Calculations on ordered Sn0.5Si0.5O2 [Cmmm, orthorhombic] (-1% biaxial strain in the (001) plane) with DFT-PBEsol yield a mean atomic volume of 9.8 A^3/atom.

Calculations on ZrSiC2 [P-6m2, hexagonal] with DFT (LDA) yield a mean atomic volume of 14.9 A^3/atom.

With GFN1-xTB (tight binding), we obtain for Ge13C3 [Cm, monoclinic] (remark: doubtful: it relaxed to a cell whose proportions differ from the given one's by over 8%) a mean atomic volume of 19.9 A^3/atom.

With DFT-PBEsol, we obtain for pyrochlore Y2Mn2O7 a mean atomic volume of 10.9 A^3/atom. In the lab, it shows a volume of 11.03 Å³/atom (diffraction).

With r2SCAN+D4, we obtain for Ga2AlN3 [P3m1, trigonal] a mean atomic volume of 11.0 A^3/atom.

With PET-OMAD-S (machine-learned potential), we obtain for BaSrZrNbO6 [P4mm] a mean atomic volume of 13.8 A^3/atom.

Calculations on ordered HfSn0.5Si0.5O4 [Imm2, orthorhombic] with DFT-PBE yield a mean atomic volume of 11.4 A^3/atom.

Calculations on ordered Ge0.25Si0.75 [P2/m, monoclinic] (+2.4% biaxial strain in the (001) plane) with DFT (r2SCAN) yield a mean atomic volume of 21.5 A^3/atom.

With BLYP, we obtain for KTaO3 [Pm-3m] a mean atomic volume of 13.4 A^3/atom. In experiments on it, the volume is 12.69 Å³/atom (298 K, diffraction).

Calculations on TlPbCl2Br [Pmma, orthorhombic] with SevenNet-l3i5 (machine-learned potential) yield a mean atomic volume of 38.8 A^3/atom.

With DFT-PBE, we obtain for La2ScAlO6 [R-3, rhombohedral] a mean atomic volume of 12.3 A^3/atom.

With DFT-PBEsol, we obtain for ordered Na1.5Li0.5ZnS2 [Imm2, orthorhombic] a mean atomic volume of 19.4 A^3/atom.

Calculations on B2 FeCo [Pm-3m] with DFT-PBE yield a mean atomic volume of 11.5 A^3/atom. As measured, FeCo (Pm-3m) has a volume of 11.66 Å³/atom (diffraction).

With PW91, we obtain for Tl2VCS [P-6m2, hexagonal] (no spin) a mean atomic volume of 20.3 A^3/atom.

With SevenNet-0+D3(BJ) (machine-learned potential), we obtain for ordered Ga0.25Al0.75N [C2/m, monoclinic] (-2% biaxial strain in the (001) plane) a mean atomic volume of 9.7 A^3/atom.

With DFT-PBE, we obtain for RuCoNiSi6 [P3m1] a mean atomic volume of 13.8 A^3/atom.